First-principles data

Within GGA-PBE, tetragonal Zn₂SSe [P-4m2] is found to have an average volume per atom of 22 Å³/atom.
cubic Mo₇W [Im-3m] was studied in GGA-PBEsol, where its length of lattice vector a equals 6.264 Å, its crystallographic density Dx equals 11.56 g/cm^3 and its mean nearest-neighbour distance equals 2.712 Å.
A sheet of AsSbSTe2 (+1% biaxial strain in its plane) was studied in GGA-PBE, where its IP equals 5.0 eV.
Within WC, trigonal Na₂PO₈I [P3] (remark: without LO-TO splitting) is found to have a highest-frequency Γ mode without LO–TO splitting of 1000 cm⁻¹.
Within LDA, trigonal germanium nitride [P31c] (-2.4% (0001) biaxial strain) is found to have an average volume per atom of 12 Å³/atom.
Within GGA-PBEsol, triclinic Al₂Ga₄P₃As₃ [P1] (uniaxially strained by -1% along [010]) is found to have a calculated minimum vertical band gap of 1.324 eV.
tetragonal Be₁₂Ni [I4/mmm] was studied in r²SCAN (remark: doubtful: the average over energy may be far from the value at the Fermi level itself, and can even change the other way), where its density of electronic states g(E) within roughly 0.4 eV on either side of the Fermi level equals 0.167 states/eV per atom.
monoclinic Rb₂GeSe₃ [C2/m] (uniaxially strained by -1.6% along [001]) was studied in CHGNet 0.3.0 (machine-learned potential), where its average volume per atom equals 37 Å³/atom. Experiment gives unstrained Rb2GeSe3 (C2/m) a volume of 33.99 Å³/atom (diffraction).